First-principles data

crystal, space group, system, theory, remark, result, experiment
"Ce-substituted Pca2₁ ZrO2, 6.25% of cation sites", -, "coherent with the (001) plane of the polar phase at -3% biaxial strain, in its own most stable orientation, one SQS supercell (Zr30Ce2O64)", HSE06 on r²SCAN+rVV10 geometries, not checked against measurements, energy relative to the polar Pca21 film -57.0 meV per formula unit, -
quartz (silica), P3_221, "oxygen–oxygen complex (O_{i}–O_{i}), charge -1, spin 1/2, about C1 symmetry, nucleus: Si with 4 O at 1.59 to 1.63 Å, 3.21 Å from the atom with the most spin", PBEsol on HSE06 geometries, -, net spin on the atom (in its Voronoi cell) 0.000 electrons, -
sulfur replacing aluminum at a Σ9 (221)/[1-10] symmetrical tilt grain boundary in RuAl with the CsCl structure, -, areal solute density 3.75 atoms/nm², LAK + Landauer transport, the same calculation in r2SCAN missed its lab check on pure metals' clean boundaries; the solute changed the boundary's structure; may not be converged, specific resistance added to the clean boundary's 0.372 fΩ m²; specific resistance 1.27 fΩ m²; mean electron reflection probability 63.7 %; Landauer conductance per area 0.5003 ×10¹⁵ S/m², -
reaction CN* → C* + N* on Hf/N-terminated HfN(100), -, -, harmonic transition-state theory on rev-vdW-DF2, this method missed its lab check on barriers; the program warned about an electronic state; a much lower path may exist, "log10 of the forward rate constant in s⁻¹ (200 °C) -23.3; log10 of the forward rate constant in s⁻¹ (300 °C) -17.2; log10 of the forward rate constant in s⁻¹ (400 °C) -12.8; log10 of the backward rate constant in s⁻¹ (300 °C, per site at unit coverages) 5.1", -
m-zirconia, -, "fluorine–nitrogen complex (FO–NO), charge-state-specific ground-state geometry", DFT-HSE06, not checked against measurements, change in formation energy at a hydrostatic volume change of -1.5% (charge 0) 39 meV; change in formation energy at a hydrostatic volume change of +1.5% (charge 0) -32 meV; change in formation energy at -2% biaxial strain in the (001) plane (charge 0) 80 meV; change in formation energy at +2% biaxial strain in the (001) plane (charge 0) -73 meV; change in formation energy at -1% strain under uniaxial stress along [100] (charge 0) 24 meV; change in formation energy at +1% strain under uniaxial stress along [100] (charge 0) -24 meV, -
clean Cu(111) surface after uptake of 27.3 H atoms/nm², -, simulation cell with a 0.66 nm² cross-section parallel to the surface, rev-vdW-DF2//r²SCAN+rVV10, "a rebuilt layer, which a real surface needn't reach; r2SCAN+rVV10 missed its lab check on level shifts", work function 4.84 eV; change in work function from the unmodified surface -0.22 eV, -
twofold-coordinated N with a dangling bond (bonded to two Si) near Si3N4/GaN interfaces on polar GaN faces, -, "5.2 Å into the amorphous Si3N4 from interface 1, the Ga face, (0001), of GaN against Si3N4, total charge 0, reaction: N• + H2 → N-H + H", RPBE, one path at one site in one model; not checked against measurements, energy of the initial state relative to the neutral dangling bond alone and H2 in the gas 0.80 eV; energy of the transition state relative to the neutral dangling bond alone and H2 in the gas 1.29 eV; energy of the final state relative to the neutral dangling bond alone and H2 in the gas 0.73 eV; reaction energy from separated reactants to separated products 0.39 eV, -
gas-phase dissociative electron attachment e⁻ + ZnMe(OEt) → ZnMe⁻ + OEt, -, -, PBE0-D3(BJ)//ωB97X-D3(BJ), not checked against measurements; a structure keeps a stray imaginary mode, thermochemical threshold energy at 0 K 2.74 eV, -
reaction Rh(acac)(cod)* → Rh(CH3C(O)CHC(CH2)O)(cod)* + H* on Rh(111) precovered with 0.6 acac per nm², -, "1.57 nm² cell, acac: acetylacetonate, cod: 1,5-cyclooctadiene", harmonic transition-state theory on optB88-vdW//rev-vdW-DF2, "the same calculation in rev-vdW-DF2 missed its lab check on clean surfaces' barriers; any barrier to entering the layer is left out; may be too fast, as any rise to the separated fragments isn't counted", "log10 of the reaction probability per collision from the gas (300 °C, if the layer doesn't block it) 0.0", -
a free-standing (10-10) film of 6 cation layers cut from wurtzite (P63mc) GaN, -, "2×1 cell, with 2 H2O taken up on each face per 33 Å² cell", r²SCAN on r²SCAN+rVV10 geometries, the same calculation in r2SCAN+rVV10 missed its lab check, "surface energy (mean of both faces, relative to the crystal and free H2O at 0 K) -0.53 J/m²; energy change from the bare film (per H2O taken up, negative if favorable) -2.479 eV", -
SiCl3OC(CH3)(CHC(CH3)(O)) adsorbed on Co/Si-terminated CoSi2(110), -, -, r²SCAN+rVV10//rev-vdW-DF2, "the same calculation in rev-vdW-DF2 missed its lab check; a lower, chelated state may have been missed", "adsorption energy (negative if bound) -2.21 eV; formation energy (against CH4(g), H2O(g), SiH4(g), HCl(g) and H2(g)) 0.82 eV", -
the aqueous cleavage of the Si-O bond of Si(OH)3-OH by HF, -, "2 further explicit waters, etchant at 1 mol/L, associative path", ωB97M-V/SMD//B3LYP-D4, "this method missed its lab check; in ωB97M-V/SMD it lies below a neighboring minimum, so is no barrier from that side", "Gibbs energy of the second transition state relative to the separated reactants (2 H transfers, 25 °C) 51.8 kJ/mol", -
dissociation of adsorbed H2 into 2 H adatoms on Mo(110) with CH2CHCH2 preadsorbed at 1.8 nm⁻², -, 1.12 nm² of surface per periodic cell, optB88-vdW//rev-vdW-DF2, the same calculation in rev-vdW-DF2 missed its lab check on clean surfaces' barriers, "activation barrier from the adsorbed reactant 0.05 eV; reverse activation barrier from the separately adsorbed products 1.15 eV; energy of the transition state relative to the gas-phase reactant -0.28 eV; energy of the transition state less that on the clean surface, both relative to the gas -0.02 eV", -
single Pt atom adsorbed on clean TiN(100), -, -, r²SCAN+rVV10, this method missed its lab check on metal adatoms; the program warned about an electronic state, adsorption energy from the free atom (negative if bound) -4.258 eV, -
RhNb, P4/mmm, -, DFT-r2SCAN, the lattice has imaginary phonons at 295 K in one or more functionals, lattice constant a 2.850 Å; lattice constant c 3.849 Å, "a = 2.842, c = 3.809 Å (diffraction)"
bond scission in a free SnH3(NH2) molecule to form SnH3 and NH2, -, -, CCSD(T)//ωB97X-D3(BJ), not checked against measurements, bond dissociation energy at 0 K 3.16 eV, -
H⁺ fragment ion production via e⁻ + WH4 → WH3 + H⁺ + 2e⁻ in the gas phase, -, -, CCSD(T)//ωB97X-D3(BJ), not checked against measurements, thermochemical threshold energy at 0 K 16.51 eV, -
a shorted capacitor of polar (Pca21) Hf0.5Zr0.5O2 (111) between Ru(0001) electrodes, -, "6 cation planes thick, ordered alloy, hcp Ru strained to fit the film, abrupt single-domain model, polarization counted from cubic fluorite, with Ta in place of all the outermost cations and 1/2 O added for each outermost cation at its top interface, polarized away from the top interface", LDA on r²SCAN+rVV10 geometries, not checked against measurements, shift of the top interface's electron barrier from the stoichiometric interface's -0.51 eV, -
O impurity at the hcp Ru (10-11)[1-210] symmetric tilt GB, -, "interstitial solute, areal density 1.52 nm⁻²", PBEsol + Landauer transport, the same calculation in r2SCAN missed its lab check on pure metals' clean boundaries; may not be converged, specific resistance added to the clean boundary's 0.148 fΩ m²; specific resistance 0.432 fΩ m²; mean electron reflection probability 41.1 %; Landauer conductance per area 0.9519 ×10¹⁵ S/m², -
magnesium oxide(311) slab, Fm-3m, "top Mg atom on the Mg termination, 16.4 Å thick (1×1) slab with opposite O and Mg terminations, cut between layers 0.63 Å apart and relaxed", DFT-r2SCAN, may depend on the slab's thickness, outward displacement from the bulk site 0.01 Å; lateral displacement from the bulk site 0.22 Å; Bader charge 1.14 e; shortest Mg-O distance 1.995 Å; atomic magnetic moment 0.00 μB, -
Pt, Fm-3m, "cleavage through a sheet of Cu on Pt sites in the (111) plane, 3.72 Cu per nm² or 1 per 4 primitive cells of the plane, neutral cell, cut between atomic planes 2.27 Å apart, with Cu in the crystal before cleaving", DFT-r2SCAN, "a lower, probably false magnetic state was set aside", Bader charge of Cu 0.48 e; shortest Cu-Pt distance 2.73 Å; expansion normal to the sheet -0.08 Å, -
"SF4 adsorbed on hydroxylated monoclinic HfO2(-111), with 2.3 terminal OH and 2.3 bridging OH per nm²", -, "coverage 0.76 per nm², intact", RPBE-D3//r²SCAN+rVV10, "not checked against measurements; partly dissociated, with a bond stretched by over 18%; at best metastable, as a reacted form is lower in r2SCAN+rVV10", adsorption energy (negative if bound) -0.88 eV, -
gas-phase dissociation HfCp2(OMe) → HfCp(OMe) + Cp, -, -, r²SCAN-D4//ωB97X-D3(BJ), not checked against measurements, bond dissociation energy at 0 K 4.37 eV, -
gas-phase dissociative ionization e⁻ + In(hmds) → In⁺ + hmds + 2 e⁻, -, hmds: bis(trimethylsilyl)amido, r²SCAN-D4//ωB97X-D3(BJ), not checked against measurements, thermochemical threshold energy at 0 K 9.27 eV, -